Calculated properties

[r²SCAN] Fe3Ge in Pm-3m, #221, +3% biaxial strain in the (001) plane: V/N = 12.5 Å^3/atom [measured: unstrained Fe3Ge (P63/mmc): volume 12.21 Å³/atom (diffraction)]
[MACE-MPA-0 (machine-learned potential)] BaRhSO6 in P312: C44 = 30.84 GPa, Hill-averaged Poisson ratio = 0.321, polycrystalline longitudinal sound velocity = 5.729 km s⁻¹, transverse acoustic velocity v_T in polycrystalline form = 2.943 km s⁻¹, Debye temperature from elastic constants = 408.4 K
[SCAN] BaTaAs2 in P6_3/mmc, #194: theoretical band gap = 0.00 eV
[PET-MAD-S 1.6+D3(BJ) (machine-learned potential)] C2H9N4O4As in Cc, #9, at 1.5 GPa (remark: without LO-TO splitting): maximum zone-center phonon frequency (no LO-TO splitting) = 3544 1/cm
[HSE06] Y3Sc3Al2N8 in R3m, -0.75% uniaxial strain along [1-100]: unit-cell edge length c = 62.67 angstrom, density = 5.049 g/cm³, average nearest-neighbor distance = 2.232 angstrom, minimum first-shell distance around N = 2.139 angstrom, longest N bond length in the first coordination shell = 2.361 angstrom, mean strain normal to the load axis = 0.200 %
[r²SCAN] Y4SiO8 in C2/m: V/N = 13.7 Å^3/atom
[PET-MAD-S 1.6 (machine-learned potential)] PdAs2O6 in P-31m, +1% biaxial strain in the (10-10) plane: V/N = 10.7 Å^3/atom
[r²SCAN] Fe2Rh8Zn2SnPb3 in I4/mmm, #139, +0.8% uniaxial strain along [001]: electronic DOS in a window of about ±0.4 eV centered on the Fermi energy = 0.478 states/eV per atom, spin polarisation near the Fermi level = -41.62 %, largest local spin magnetic moment μ_spin = 3.418 μ_B, E_strained − E_unstrained = 0.255 meV atom⁻¹, longitudinal stress in uniaxial tension (+) or compression (−) = 0.869 GPa
[r2SCAN+rVV10] K2LiMnH6 in P-3m1, #164: E_form = -0.31 eV/atom
[HSE06] Sr3MgFe2O9 in P-3m1, #164, -4.5% biaxial strain in the (0001) plane: theoretical band gap = 1.37 eV
[GW (G₀W₀@r2SCAN)] Mg4Sn3S7 in Imm2, at 2 GPa: theoretical band gap = 0.54 eV
[r²SCAN] WTiCrC3 in P-6m2, #187, P-6m2 order with 0% unlike pairs: electronic DOS in a window of about ±0.4 eV centered on the Fermi energy = 0.424 states/eV per atom, spin polarisation near the Fermi level = 15.65 %, largest local spin magnetic moment μ_spin = 0.165 μ_B, E − E(P3m1 ordering) = 2.903 meV atom⁻¹